DFT results

Q: What does PET-OMat-S (machine-learned potential) give for PbCdSn2Se4 (space group C2/m) (+3% biaxial strain in the (010) plane)?
A: The volume is 28.3 Å³ per atom.

Q: What does r2SCAN give for cubic Y3MgN (space group Pm-3m) (-3% biaxial strain parallel to (001))?
A: The lowest optical phonon at the zone centre (negative if imaginary) is 116.6 cm⁻¹.

Task: estimate the PET-OMat-S+D3(BJ) (machine-learned potential) result for orthorhombic HOF (space group P212121).
Answer: lowest optical phonon at the zone centre (negative if imaginary) 63.73 cm⁻¹

Task: estimate the PET-OMat-S (machine-learned potential) result for NaScOsH6 (space group F-43m) (at 8 GPa) (remark: without LO-TO splitting).
Answer: highest zone-center phonon frequency 2031 cm⁻¹

Q: What does PBEsol give for Ni2PdS4 (space group Cmmm)?
A: The bulk modulus is 88 GPa.

Q: What does optB88-vdW give for tetragonal ordered Zr0.5Hf0.5Ru (space group P4/mmm)?
A: The formation energy is -0.78 eV per atom.

Task: estimate the PBEsol result for hexagonal SnRuZr (space group P-62m).
Answer: formation energy -0.58 eV per atom

Task: estimate the Stillinger-Weber (force field) result for Zn6S5Te (space group P3m1) (remark: without LO-TO splitting).
Answer: highest zone-center phonon frequency 455 cm⁻¹

Task: estimate the r²SCAN+D3(BJ) result for orthorhombic W2TiC2 (space group Immm).
Answer: density of states within about 0.2 eV of the Fermi level 0.395 states/eV per atom

Task: estimate the AM05 result for rhombohedral ordered Mg0.2Zn0.8Se0.2Te0.8 (space group R3m).
Answer: mean electron effective mass 0.11 electron masses

Q: What does rev-vdW-DF2 give for hexagonal ordered W0.5Mo0.5S2 (space group P-6m2) (+4.5% biaxial strain parallel to (0001))?
A: The volume is 19.3 Å³ per atom.

Task: estimate the r2SCAN result for monoclinic Ge2SnTe3S (space group Cm).
Answer: volume 29.2 Å³ per atom

Q: What does r2SCAN give for rhombohedral ordered Ba0.5Sr0.5HfO3 (space group R3)?
A: The volume is 15.4 Å³ per atom.

Task: estimate the HSE06 result for La4Mg3Ga (space group R-3m) (at 1 GPa).
Answer: density of states within about 0.2 eV of the Fermi level 0.862 states/eV per atom

Q: What does r2SCAN give for trigonal ordered Cd0.25Zn0.75S0.75Te0.25 (space group P3m1) (-1.5% axial strain in the [1-100] direction)?
A: The volume is 23.0 Å³ per atom.

Q: What does optB88-vdW give for Cu3Au-type Ir3Nb?
A: The density of states within about 0.2 eV of the Fermi level is 0.415 states/eV per atom and the mean Fermi velocity is 6.122 10⁵ m/s.

Q: What does HSE06+D3(BJ) give for monoclinic AsSeF (space group P21/m)?
A: The lowest optical phonon at the zone centre (negative if imaginary) is 60.37 cm⁻¹.

Task: estimate the r2SCAN result for Ba2Ag5SbSe5S (space group Cm).
Answer: hole mass (harmonic mean over directions) 0.880 m_e

Task: estimate the PBEsol result for Nb3Mo3Al2 (space group Pmm2).
Answer: bulk modulus 204 GPa

Task: estimate the PBEsol result for Nb4N5 (space group I4/m) (-0.75% uniaxial strain along [100]).
Answer: lowest optical phonon at the zone centre (negative if imaginary) 142.3 cm⁻¹

Q: What does HSE06 give for monoclinic ordered Mg0.4Cd0.4Hg0.2Se0.2Te0.8 (space group Cm) (-3% biaxial strain parallel to (010))?
A: The lattice constant a is 22.96 Å, the lattice constant b is 4.696 Å, the lattice constant c is 6.215 Å, the density is 5.472 g/cm³, the mean distance to the nearest neighbour is 2.701 Å and the shortest distance from Mg to its first shell of neighbours is 2.538 Å.

Task: estimate the MEAM (force field) result for alpha-Ti (space group P63/mmc) (-0.5% uniaxial strain along [11-20]).
Answer: volume 17.6 Å³ per atom
Experimentally, unstrained Ti (P63/mmc) has a volume of 17.66 Å³/atom (diffraction).

Task: estimate the r2SCAN result for rutile-type magnesium hydride.
Answer: elastic constant C33 144.2 GPa, elastic constant C44 41.18 GPa, Poisson's ratio (Hill average) 0.212, longitudinal speed of sound in a polycrystal 8.490 km/s, transverse speed of sound in a polycrystal 5.130 km/s and elastic Debye temperature 784.6 K

Q: What does PBEsol give for tetragonal ordered Rb0.5Li0.5Cl (space group P4/nmm) (uniaxial [001] strain of +2.4%, laterally clamped)?
A: The lowest optical phonon at the zone centre (negative if imaginary) is 38.32 cm⁻¹, the mean electronic relative permittivity is 2.588, the long-wavelength refractive index (mean over directions) is 1.609 and the birefringence (extraordinary less ordinary index) is -0.023.

Task: estimate the PBEsol result for orthorhombic Na4FrBr5 (space group Immm).
Answer: volume 31.5 Å³ per atom

Q: What does LDA give for Cd2GeS4 (space group I-4)?
A: The volume is 22.1 Å³ per atom.

Task: estimate the PBEsol result for orthorhombic Co6TiZr2Sc3 (space group Cmmm) (+1.2% biaxial strain parallel to (001)) (remark: without LO-TO splitting).
Answer: highest zone-center phonon frequency 293 cm⁻¹

Q: What does N12 give for tetragonal Cd3BeSe4 (space group I-42m)?
A: The bulk modulus is 56 GPa.

Task: estimate the PET-OMAD-S (machine-learned potential) result for Li2O (space group Fm-3m) (+4.5% uniaxial strain along [001]).
Answer: lowest optical phonon at the zone centre (negative if imaginary) 409.4 cm⁻¹

Q: What does PBEsol give for InBiTe2 (space group R3m)?
A: The lowest optical phonon at the zone centre (negative if imaginary) is 48.44 cm⁻¹.

Task: estimate the PBEsol result for tetragonal SnCuCa (space group P4/nmm).
Answer: formation energy -0.46 eV per atom

Q: What does HSE06 give for rhombohedral Bi2CuRuO6 (space group R3) (remark: not the ground state; doubtful)?
A: The volume is 13.6 Å³ per atom.